We ran r2SCAN+U on CrYSr$_2$O$_5$ [P4/nmm, #129] and found that its calculated min. direct gap is 1.57 eV.
We ran DFT-HSE06 on V$_2$O$_5$ [Cm, #8] and found that its calculated min. direct gap is 1.46 eV. Experimentally, V2O5 (Pmmn) has a smallest direct gap of 2.3 eV (powder, diffuse reflectance).
We ran DFT-HSE06 on Fe$_4$BaO$_7$ [Pmmn, #59] and found that its calculated min. direct gap is 3.37 eV.
When GeBN$_2$Cl [Cmcm, #63] is calculated with r2SCAN+rVV10, the calculated min. direct gap is 4.22 eV.